DFT results

Ba2FeBiO6 in Fm-3m
functional: AM05
remark: not the ground state
volume per atom: 14.1 Å^3/atom

half-Heusler MgCuSb, -1.5% biaxial strain in the (001) plane
functional: GGA-PBEsol
volume per atom: 19.2 Å^3/atom
lab value: unstrained MgCuSb (F-43m): volume 19.55 Å³/atom (diffraction)

VRuFe2 in P4/mmm
functional: GGA-PBEsol
volume per atom: 11.7 Å^3/atom

Cu5Hg2Al in I4/mmm
functional: GGA-PBEsol
volume per atom: 13.9 Å^3/atom

YbAsO4 in I41/amd
functional: GGA-PBEsol
volume per atom: 12.5 Å^3/atom
lab value: volume 12.64 Å³/atom (293 K, diffraction)

Ta2Nb7 in C2/m, at 6 GPa
functional: HSE06
volume per atom: 17.4 Å^3/atom

HgMgSe2 in Cmc21
functional: GGA-PBEsol
volume per atom: 26.7 Å^3/atom

TiPd2O6 in P-31m
functional: vdW-DF
volume per atom: 11.0 Å^3/atom

ZrTiFe2Ir2Ga2 in P-4m2, P-4m2 order with 67% unlike pairs
functional: r²SCAN
volume per atom: 14.0 Å^3/atom

V5NiSi2 in P-4m2
functional: PET-OMat-S (machine-learned potential)
volume per atom: 12.7 Å^3/atom

Ti6Fe2Co3Ir in I4mm, -3% biaxial strain in the (110) plane
functional: MACE-MPA-0 (machine-learned potential)
volume per atom: 13.3 Å^3/atom

CeTeF in P63/mmc
functional: r²SCAN
volume per atom: 23.4 Å^3/atom

C12H8N2Te4 in P-1, +2% biaxial strain in the (001) plane
functional: r²SCAN+rVV10
volume per atom: 13.1 Å^3/atom

Cs2FeBrF6 in I4/mmm, no spin
functional: LDA+U
remark: doubtful: the cells may differ in a second way, such as a distortion that only some of them made, so their differences needn't come from the stated change
volume per atom: 17.3 Å^3/atom

Hf2ZrSn2Se10 in P-3m1, -2% biaxial strain in the (0001) plane
functional: HSE06+D3
volume per atom: 25.3 Å^3/atom

HfCuPb in Pnma
functional: r²SCAN
volume per atom: 19.3 Å^3/atom

Ti2NiSi2 in P4/mbm
functional: TM
volume per atom: 13.6 Å^3/atom

CaMgO4 in P-1, P-1 order with 58% unlike pairs
functional: GGA-PBEsol
volume per atom: 11.1 Å^3/atom

Heusler Co2MnGa
functional: LDA
volume per atom: 10.9 Å^3/atom

Sc3UCo6Ge2 in P3m1, +3% biaxial strain in the (0001) plane
functional: HISS
volume per atom: 14.2 Å^3/atom

FeCo5Pd in R3m
functional: PET-OMat-S (machine-learned potential)
volume per atom: 11.8 Å^3/atom

SbAlPAs in Pmm2
functional: r²SCAN
volume per atom: 25.6 Å^3/atom

Mn14FeCo in P4/mmm
functional: GGA-PBEsol
volume per atom: 10.3 Å^3/atom

La2Zr2O7 in C2/m
functional: HSE06
volume per atom: 18.2 Å^3/atom
lab value: La2Zr2O7 (Fd-3m): volume 14.26 Å³/atom (diffraction)